{"formula": "RbLiTeO₄", "sg": "I4̄, tetragonal", "xc": "r²SCAN+D3(BJ)-ATM", "average volume per atom [Å³ per atom]": 18.1}
{"formula": "B₂Al₄N₅P", "sg": "P3m1, trigonal", "xc": "r2SCAN", "average volume per atom [Å³ per atom]": 10.5}
{"formula": "MgZnO₂", "sg": "Cmmm, orthorhombic", "xc": "r2SCAN", "average volume per atom [Å³ per atom]": 12.3}
{"formula": "WMoS₃Se", "sg": "P3m1, trigonal", "xc": "LDA", "average volume per atom [Å³ per atom]": 17.6}
{"formula": "RbMoTeO₆", "sg": "P312, trigonal", "xc": "PBEsol", "average volume per atom [Å³ per atom]": 16.9}
{"formula": "WPtCd", "sg": "P4/nmm, tetragonal", "xc": "MACE-MPA-0 (machine-learned potential)", "average volume per atom [Å³ per atom]": 17.1}
{"formula": "Pd₂CuSn₂", "sg": "P3̄m1, trigonal", "xc": "WC", "average volume per atom [Å³ per atom]": 18.4}
{"formula": "SrSe", "sg": "P63/mmc", "xc": "PBEsol", "average volume per atom [Å³ per atom]": 30.2, "observed": "SrSe (Fm-3m): volume 30.23 Å³/atom (diffraction)"}
{"formula": "Li₂ScF₅", "sg": "Immm, orthorhombic", "case": "under 6 GPa", "xc": "r2SCAN", "average volume per atom [Å³ per atom]": 11.8}
{"formula": "Pt₂Si", "sg": "I4/mmm, tetragonal", "case": "uniaxially strained by -2% along [001]", "xc": "r²SCAN+SOC", "average volume per atom [Å³ per atom]": 15.3, "observed": "unstrained Pt2Si (I4/mmm): volume 15.49 Å³/atom (diffraction)"}
{"formula": "LaScIr", "sg": "P4/nmm, tetragonal", "xc": "HSE12", "average volume per atom [Å³ per atom]": 24.0}
{"formula": "3R-MoSe₂", "sg": "R3m, rhombohedral", "case": "uniaxially strained by -1% along [112̄0]", "xc": "GFN1-xTB (tight binding)", "remark": "doubtful: it relaxed to a cell whose proportions differ from the given one's by over 8%", "average volume per atom [Å³ per atom]": 20.0}
{"formula": "Ni2CuSn", "sg": "I4/mmm", "case": "+2% biaxial strain in the (001) plane", "xc": "PBEsol", "average volume per atom [Å³ per atom]": 12.8, "observed": "unstrained Ni2CuSn (Fm-3m): volume 13.05 Å³/atom (diffraction)"}
{"formula": "CuLu₃Sb₂Te₂", "sg": "P4̄m2, tetragonal", "xc": "PBEsol", "average volume per atom [Å³ per atom]": 34.6}
{"formula": "L12 TaRh₃", "sg": "Pm3̄m, cubic", "case": "uniaxially strained by -1.2% along [001]", "xc": "LDA", "average volume per atom [Å³ per atom]": 13.9, "observed": "unstrained TaRh3 (Pm-3m): volume 14.38 Å³/atom (diffraction)"}
{"formula": "Hf3Ir6Zn2Ga", "sg": "Immm", "xc": "HSEsol", "average volume per atom [Å³ per atom]": 15.1}
{"formula": "Sc₃As₂", "sg": "R3̄m, rhombohedral", "xc": "PBEsol", "average volume per atom [Å³ per atom]": 22.0, "observed": "Sc3As2 (Pnma): volume 20.49 Å³/atom (diffraction)"}
{"formula": "YLuV₂Se₈", "sg": "I4̄, tetragonal", "case": "+1.5% biaxial strain parallel to (001)", "xc": "PBEsol", "average volume per atom [Å³ per atom]": 24.1}
{"formula": "Zn₄O₃S", "sg": "I4̄2m, tetragonal", "case": "under 4 GPa", "xc": "PBEsol", "average volume per atom [Å³ per atom]": 12.9}
{"formula": "BaSc₂S₂Se₂", "sg": "Cccm, orthorhombic", "xc": "PET-OMAD-S (machine-learned potential)", "average volume per atom [Å³ per atom]": 29.0}
{"formula": "Cu₃VS₃Te", "sg": "R3m, rhombohedral", "xc": "HSE06", "average volume per atom [Å³ per atom]": 21.7}
{"formula": "MgCd3S4", "sg": "P3m1", "case": "+3% uniaxial strain along [0001]", "xc": "HSE06", "average volume per atom [Å³ per atom]": 25.1}
{"formula": "GaB2P3", "sg": "P3m1", "case": "at 8 GPa", "xc": "vdW-DF3-opt2", "average volume per atom [Å³ per atom]": 13.6}
{"formula": "Y₂S₂Se", "sg": "Immm, orthorhombic", "xc": "PET-OMat-S+D3(BJ) (machine-learned potential)", "average volume per atom [Å³ per atom]": 26.7}
{"formula": "Ga₅P₄Sb", "sg": "I4̄, tetragonal", "xc": "GFN1-xTB (tight binding)", "average volume per atom [Å³ per atom]": 23.5}
{"formula": "YCu₃P", "sg": "P4mm, tetragonal", "xc": "rSCAN", "average volume per atom [Å³ per atom]": 15.2}
{"formula": "CdSc₂In", "sg": "C2/m, monoclinic", "xc": "GAM", "average volume per atom [Å³ per atom]": 23.0}
{"formula": "CaZn₂P₂", "sg": "P3̄m1, trigonal", "xc": "PBEsol", "average volume per atom [Å³ per atom]": 18.6, "observed": "volume 19.31 Å³/atom (diffraction)"}
{"formula": "rock-salt ScSe", "sg": "Fm-3m", "case": "-0.75% biaxial strain in the (110) plane", "xc": "MS2", "average volume per atom [Å³ per atom]": 20.1, "observed": "unstrained ScSe (Fm-3m): volume 20.09 Å³/atom (diffraction)"}
{"formula": "Cd₂ZnSe₃", "sg": "Cm, monoclinic", "xc": "PET-OMAD-S (machine-learned potential)", "average volume per atom [Å³ per atom]": 26.2}
{"formula": "VPd₂Pt", "sg": "P4/mmm, tetragonal", "xc": "PBEsol", "average volume per atom [Å³ per atom]": 14.2}
{"formula": "InAl₃N₄", "sg": "R3m, rhombohedral", "case": "+1.2% biaxial strain parallel to (0001)", "xc": "PBEsol", "average volume per atom [Å³ per atom]": 11.9}